Calculated properties

| crystal | space group | case | method | remark | result | experiment |
|---|---|---|---|---|---|---|
| Pb<sub>2</sub>Nb | P6<sub>2</sub>22 | - | DFT-PBE | - | density of states within about 0.2 eV of the Fermi energy 0.626 states/eV per atom; arithmetic mean of the Voigt and Reuss shear moduli 44.07 GPa; Young's modulus (Voigt–Reuss–Hill average) 112.6 GPa; C<sub>11</sub> 134.1 GPa; C<sub>12</sub> 47.46 GPa; C<sub>13</sub> 51.43 GPa | - |
| NbTa<sub>5</sub>C<sub>6</sub> | Pmmm | - | DFT-PBEsol | - | density of states within about 0.4 eV of the Fermi energy 0.311 states/eV per atom | - |
| NbTaO<sub>5</sub> | C2/m | uniaxially strained by -1% along [010] | PET-OMat-S (machine-learned potential) | - | V/N 14 A^3/atom | - |
| PbSiSe<sub>3</sub> | R3m | +1.6% biaxial strain parallel to (0001) | rev-vdW-DF2 | - | calculated band gap 0.0 eV | - |
| SiO<sub>2</sub> | P6<sub>2</sub>22 | -1.5% biaxial strain parallel to (0001) | DFT-PBEsol | - | V/N 14 A^3/atom | unstrained SiO2 (P6222): volume = 13.23 Å³/atom (diffraction) |
| HfMoZr2Te8 | - | sheet | DFT-PBE | - | formation energy from the elements -0.6 eV atom⁻¹ | - |
| zinc-blende GaAs | F-43m | - | PBE+D3(BJ) | - | V/N 23 A^3/atom | volume = 22.59 Å³/atom (diffraction) |
| arsenolite (As<sub>2</sub>O<sub>3</sub>) | Fd-3m | - | r²SCAN+D3(BJ) | - | arithmetic mean of the Voigt and Reuss shear moduli 11.57 GPa; Young's modulus (Voigt–Reuss–Hill average) 27.37 GPa; C<sub>11</sub> 26.11 GPa; C<sub>12</sub> 8.51 GPa; C<sub>44</sub> 13.91 GPa | As2O3 (amorphous): shear modulus = 4.5 GPa, Young's modulus = 11.9 GPa |
| HfAl<sub>2</sub>CaO<sub>6</sub> | Imm2 | uniaxially strained by -1.2% along [100] | DFT (LDA) | - | calculated band gap 4.1 eV | - |
| Mo<sub>3</sub>SnS<sub>8</sub> | P-6m2 | - | GFN1-xTB (tight binding) | doubtful: it relaxed to a cell whose proportions differ from the given one's by over 8% | C<sub>33</sub> 99.02 GPa; C<sub>44</sub> 2.05 GPa; polycrystalline Poisson's ratio ν (Hill average) 0.355 | - |
| ordered HgCl<sub>0.5</sub>Br<sub>1.5</sub> | - | nanosheet | DFT-PBE | - | VBM depth below vacuum 7.3 eV | - |
| ordered Ta<sub>0.5</sub>Nb<sub>0.5</sub>MoCo<sub>4</sub> | P3m1 | uniaxially strained by -1% along [1-100] | DFT-PBEsol | - | calculated band gap 0.0 eV | - |
| MnP-type NiSi | - | at 2 gigapascals | DFT-PBEsol | - | calculated band gap 0.0 eV | NiSi (Pnma) at ambient pressure: band gap = 0 eV (a metal, no gap) |
| W3MoS8 | Imm2 | +1% uniaxial strain along [100] | GFN1-xTB (tight binding) | - | hole eff. mass (directional harmonic avg.) 1.008 m_0 | - |
| ordered Mg<sub>0.2</sub>Zn<sub>0.8</sub>O | P3m1 | uniaxially strained by +3% along [1-100] | DFT-r2SCAN | - | hole eff. mass (directional harmonic avg.) 0.869 m_0 | - |
| Al<sub>3</sub>P<sub>2</sub>As | P3m1 | - | DFT (LDA) | - | formation energy from the elements -0.6 eV atom⁻¹ | - |